Calculated properties

ZrTi2GeO8 (P-1) by SevenNet-0 (machine-learned potential) → V/N 11.1 Å³/atom
Fe2CoNi3B6 (Amm2), -1.5% biaxial strain in the (010) plane by SevenNet-l3i5 (machine-learned potential) → V/N 8.0 Å³/atom
tetragonal LaAlGe (I4₁md, no. 109) by rev-vdW-DF2 → V/N 23.8 Å³/atom [measured: volume 23.23 Å³/atom (diffraction)]
K4ZnAs2 (R-3m) by DFT-LDA → V/N 33.3 Å³/atom [measured: volume 36.67 Å³/atom (293 K, diffraction)]
NiV2O6 (P-1), -1% uniaxial strain along [001] by PET-OMat-S (machine-learned potential) → V/N 11.4 Å³/atom [measured: unstrained NiV2O6 (P-1): volume 10.88 Å³/atom (diffraction)]
orthorhombic MnFe₃ (Pmm2, no. 25), under biaxial strain of -1.6% in the (010) plane by GGA-PBEsol → V/N 9.7 Å³/atom
monoclinic Cu₂NCl (C2, no. 5) by GGA-PBEsol → V/N 14.2 Å³/atom
trigonal Ge₃SSeTe (P3m1, no. 156) by r2SCAN meta-GGA → V/N 24.1 Å³/atom